formula  space group  theory  volume [Å^3/atom]  measured
tin niobium gallium nitride (Sn3NbGa2N2)  P3m1, #156  HISS  19  -
ScPd2Ga2  P-3m1  revTPSS  17  -
As2 S1 Se5 Sn3  P1, #1  r2SCAN meta-GGA  28  -
CuAu-I-type MnNi  -  rMS-RPBEl  12  volume = 11.89 Å³/atom (diffraction)